DFT results

crystal; space group; case; theory; remark; result; observed
Ti4SiN2; P6_3/mmc; -; r²SCAN; -; heat of formation -1.38 eV per atom; -
SrCu5P3; Cmcm; -; r²SCAN; -; bulk modulus B0 109 GPa; -
Bi2TeSe2; R3m; neutral selenium vacancy defect; r2SCAN+rVV10; -; vacancy-induced Δμ_tot 0.00 μB; -
Th4Ru7Sb6; Im-3m; -; r2SCAN+rVV10; -; heat of formation -0.68 eV per atom; -
CaAuBi(331) surface; F-43m; -; r2SCAN+rVV10; -; specific surface energy 0.92 J m-2; -
Zr4Fe2N(111) surface; Fd-3m; -; r²SCAN; -; specific surface energy 1.97 J m-2; -
pyrochlore Y2Ti2O7; -; -; r2SCAN+rVV10; -; "D_calc 5.01 g/cm³; formation energy ΔEcp relative to the most competing phases 9 meV per atom; E_coh per atom 7.21 eV per atom"; density 5.03 g/cm³ (pyrochlore, directly measured density)
Li3NbO4; I-43m; -; HSE; -; "calculated minimum direct band gap 5.65 eV; calculated Eg^SOC 5.64 eV; D_calc 4.00 g/cm³; formation energy ΔEcp relative to the most competing phases -31 meV per atom"; -
BaZn3Sn; I4mm; -; r²SCAN; -; heat of formation -0.35 eV per atom; -
YW15Rh48; Fmm2; -; GGA-PBEsol; -; heat of formation -0.32 eV per atom; -
InSb; P4/nmm; -; r2SCAN+rVV10; -; "D_calc 6.80 g/cm³; formation energy ΔEcp relative to the most competing phases 174 meV per atom; E_coh per atom 2.75 eV per atom; Fermi-level density of states 0.27 per eV per atom"; "InSb (F-43m): cohesive energy 542 kJ/mol (heats of formation); InSb (cubic, F-43m): density 5.775 g/cm³ (300 K)"
ErO(NO3); Aem2; -; r2SCAN+rVV10; -; "G 34 GPa; E-modulus 83 GPa"; -
Sc16W15N48S; R3; -; r2SCANh; -; net spin moment 0.00 μB/atom; -
Sr3Cu11; Immm; -; r2SCAN+rVV10; -; net spin moment 0.00 μB/atom; -
Ruddlesden-Popper Sr3Hf2O7(100) surface; Cmc2_1; -; r²SCAN; -; specific surface energy 0.80 J m-2; -
Pd4Au3Zn; P4/mmm; -; r²SCAN; -; "D_calc 14.25 g/cm³; formation energy ΔEcp relative to the most competing phases 8 meV per atom; E_coh per atom 3.74 eV per atom; Fermi-level density of states 0.21 per eV per atom"; -
Sm2BeGa2O7; P-421m; -; r²SCAN; 4f moments left out; net spin moment 0.00 μB/atom; -
ScAgSn; P-62m; -; r²SCAN; -; V/N 21.3 Å3/atom; volume 20.94 Å³/atom (293 K, diffraction)
rock-salt BaO; Fm-3m; interstitial Mg; a hydrogen-like model (on r2SCAN's band mass); a hydrogen-like estimate; "donor level below the CBM 0.00 eV; depth of the defect's deepest level from the nearer band edge 0.01 eV"; -
Ga4SiC4; P63mc; -; r²SCAN; -; net spin moment 0.00 μB/atom; -
HgSnS3; Cc; -; r²SCAN; -; net spin moment 0.00 μB/atom; -
pyrochlore Y2Ge2O7; Fd-3m; (211) surface; band alignment in G0W0 (on r2SCAN's bands); -; "G0W0 ionization potential of the most stable surface 8.24 eV; E_vac − E_CBM (G_0W_0) 2.30 eV"; -
CdGaSbTe; R3m; hydrogen interstitial; r2SCAN+rVV10, against HSE06's band edges; -; "depth of the defect's deepest level from the nearer band edge 0.09 eV; donor level below the CBM 0.09 eV; acceptor level above the VBM 0.59 eV; ΔE_form(H_i, q = +1) at the VBM 1.25 eV"; -
cubic perovskite CsMgF3(211) surface; -; -; r²SCAN; may be polar; specific surface energy 1.27 J m-2; -